r²SCAN predicts that Ba2HgO2Cl2 (No. 12) has an average volume per atom of 25 Å³ per atom.
AM05 gives Y2IrSi2 (P4/mbm) an average volume per atom of 18 Å³ per atom.
In experiments on TiO2 (P42/mnm), the volume is 10.38 Å³/atom (diffraction). PET-OMAD-S (machine-learned potential) predicts that bronze-phase TiO2 has an average volume per atom of 12 Å³ per atom.
r²SCAN predicts that Ca2Cu (No. 139) has an average volume per atom of 28 Å³ per atom.
PET-OMAD-S (machine-learned potential) gives Zr3C2N (No. 139) an average volume per atom of 12 Å³ per atom.
LDA gives ScTiAl6 (Fm-3m) an average volume per atom of 16 Å³ per atom.
rev-vdW-DF2 predicts that ordered Mg0.25Cd0.75S (No. 215) (-2.4% biaxial strain parallel to (001)) has an average volume per atom of 24 Å³ per atom.
MS1 gives Ca2HfOS3 (No. 71) an average volume per atom of 21 Å³ per atom.
HISS gives HfGaAl (No. 74) an average volume per atom of 17 Å³ per atom.
SevenNet-l3i5 (machine-learned potential) gives Hf4SnPbAs6 (No. 121) (+0.8% biaxial strain parallel to (100)) an average volume per atom of 20 Å³ per atom.
LDA predicts that ZrSe2 (No. 166) (at 1 gigapascals) has an average volume per atom of 24 Å³ per atom.
r²SCAN predicts that BeZnGe2N4 (No. 82) has an average volume per atom of 10 Å³ per atom.